DD-r2SCANH with spin-orbit coupling predicts that monoclinic SrSeO4 (strontium selenate) (P2_1/c) (single point on the r2SCAN geometry) has a calculated Eg of 8.15 eV.
r²SCAN gives tetragonal Zr2Co (I4/mcm) an atomic volume of 18.5 Å3/atom. In experiments on it, the volume is 18.62 Å³/atom (diffraction).
GGA-PBEsol gives B2 YRh (Pm-3m) a net magnetization of 0.00 μB per atom.
rev-vdW-DF2 gives Re2P (Pnma) a ΔEf of -0.29 eV/atom.
revPBE+D3 gives cristobalite-type BPO4 (I-4) a calculated Eg of 7.52 eV.
revPBE+D3 predicts that rock-salt rubidium fluoride (remark: without LO-TO splitting) has a top zone-centre optical mode of 136 cm-1. As measured, it has a highest zone-centre phonon of 156 cm⁻¹ (far-infrared reflection).
DFT-LDA gives wurtzite zinc oxide (remark: the highest polar mode's) a zone-centre transverse optical phonon frequency of 410 cm-1. As measured, it has a zone-centre TO phonon of 380 cm⁻¹ (wurtzite, A1, bulk, Raman).
PBE0 predicts that cubic perovskite barium titanate has an a-axis length of 3.977 Å. When BaTiO3 (Pm-3m) is measured, a = 4.012 Å (cubic perovskite, phase stable above 393 K).